First-principles data

CdAu2O4 (I41/a, No. 88) was studied in r2SCAN, where its calculated band gap equals 1.74 eV. Within HSE06, La4Ge3S12 (R3c) is found to have a calculated band gap of 3.01 eV. Within HSE06, Fe8Al4C (Pmm2, No. 25) is found to have a calculated band gap of 0.00 eV. Ag5In2F12 (C2/m, No. 12) was studied in r2SCAN, where its calculated band gap equals 0.31 eV. NpCmPo6 (Amm2, No. 38) was studied in HSE06, where its calculated band gap equals 0.00 eV. Within HSE06, AgCuSe (Cmcm) is found to have a calculated band gap of 0.68 eV. SrPd4Ga8 (I4/mmm, No. 139) was studied in r2SCAN, where its calculated band gap equals 0.00 eV. NaMnCrF6 (P321, No. 150) was studied in HSE06, where its calculated band gap equals 4.90 eV. Sr2Bi3 (Pnna, No. 52) was studied in r2SCAN+rVV10, where its calculated band gap equals 0.00 eV. Within HSE06, Fr2AuBr (R-3m) is found to have a calculated band gap of 3.07 eV. Within HSE06, barite-type BaBeF4 is found to have a calculated band gap of 10.05 eV. Within r2SCAN, LuNi4Sn (F-43m, No. 216) is found to have a calculated band gap of 0.00 eV. Within HSE06, MgPdF6 (R-3, No. 148) is found to have a calculated band gap of 4.22 eV. Within r2SCAN+rVV10, Sr6RhIr (C2/m, No. 12) is found to have a calculated band gap of 0.00 eV. CoSi64 (R-3m, No. 166) was studied in HSE06 (remark: HSE06's gap comes out well under the semilocal one, so its electrons may have settled in another state), where its calculated band gap equals 0.00 eV. C6H14O9 (C2/c, No. 15) was studied in HSE06, where its calculated band gap equals 6.95 eV. Within HSE06, CsAcSnS3 (P21/m, No. 11) is found to have a calculated band gap of 1.66 eV. Zr3Fe8Ir (R3m) was studied in r2SCAN, where its calculated band gap equals 0.00 eV. half-Heusler YPdBi was studied in HSE06, where its calculated band gap equals 0.31 eV. When YPdBi (F-43m) is measured, the band gap is 0.1 eV (4.6 K, scanning tunnelling spectroscopy). Within HSE06, TlFeMo2O8 (Pnma) is found to have a calculated band gap of 3.70 eV. Within HSE06, KAgHfSe2S (P21/m) is found to have a calculated band gap of 1.70 eV. Mg2(SO3)(SO4) (P-1, No. 2) was studied in HSE06, where its calculated band gap equals 6.61 eV. SmCuOTe (P4/nmm, No. 129) was studied in HSE06 (remark: 4f levels left out), where its calculated band gap equals 2.19 eV. Within r2SCAN+U+rVV10, NaCaCrCl6 (P-31c, No. 163) is found to have a calculated band gap of 2.89 eV.